Computed values

Q: What does MACE-MPA-0 (machine-learned potential) give for tetragonal NbLuS4 (I-4m2, no. 119) (at a pressure of 3 GPa)?
A: The atomic volume is 22.5 A^3/atom.

Task: estimate the GGA-PBE result for SnGeSeTe (R3m) (+0.5% biaxial strain in the (11-20) plane).
Answer: atomic volume 28.4 A^3/atom

Task: estimate the PET-OMat-S (machine-learned potential) result for orthorhombic PbTiSrBaO6 (Pmm2, no. 25) (biaxially strained by +0.8% in the (001) plane).
Answer: atomic volume 14.9 A^3/atom

Task: estimate the GGA-PBEsol result for R-niobium(V) oxide (C2/m, no. 12) (uniaxially strained by +0.5% along [010]).
Answer: atomic volume 13.9 A^3/atom
Experiment gives unstrained Nb2O5 (C2/m) a volume of 14.64 Å³/atom (diffraction).

Task: estimate the WC result for LiRhGa2 (Fm-3m).
Answer: atomic volume 13.7 A^3/atom
When it is measured, the volume is 13.55 Å³/atom (diffraction).

Task: estimate the PET-MAD-S 1.6 (machine-learned potential) result for rhombohedral NbTaCN (R-3m, no. 166) (ordering with R-3m symmetry, 12% of pairs unlike).
Answer: atomic volume 11.1 A^3/atom

Task: estimate the GGA-PBE result for rhombohedral Zn2RbBO3H2 (R32, no. 155).
Answer: atomic volume 15.6 A^3/atom

Task: estimate the MACE-MPA-0 (machine-learned potential) result for tetragonal AlSc4YN6 (P4mm, no. 99).
Answer: atomic volume 11.8 A^3/atom

Q: What does GGA-PBE give for SnGeN2 (Ima2) (-1% biaxial strain in the (001) plane)?
A: The atomic volume is 14.1 A^3/atom.

Q: What does SevenNet-l3i5 (machine-learned potential) give for orthorhombic TiSi2O6 (C222, no. 21)?
A: The atomic volume is 16.0 A^3/atom.

Q: What does revPBE give for trigonal ordered ZnS0.5Se0.5 (P3m1, no. 156)?
A: The atomic volume is 22.4 A^3/atom.

Q: What does PET-MAD-S 1.6 (machine-learned potential) give for monoclinic SnSi2O6 (C2, no. 5)?
A: The atomic volume is 14.3 A^3/atom.

Task: estimate the SevenNet-0 (machine-learned potential) result for rhombohedral GaAlIn2O6 (R3, no. 146) (biaxially strained by -2% in the (0001) plane).
Answer: atomic volume 10.8 A^3/atom

Q: What does LAK give for PbSb2O6-type strontium metaantimonate?
A: The atomic volume is 14.7 A^3/atom.
As measured, it has a volume of 14.35 Å³/atom (294 K, diffraction).

Task: estimate the r²SCAN result for tetragonal zirconium oxysulfide.
Answer: atomic volume 13.8 A^3/atom
In the lab, ZrOS (P213) shows a volume of 15.40 Å³/atom (diffraction).

Q: What does PET-OMAD-S (machine-learned potential) give for monoclinic ordered Ge0.4Si0.6 (C2/m, no. 12)?
A: The atomic volume is 21.0 A^3/atom.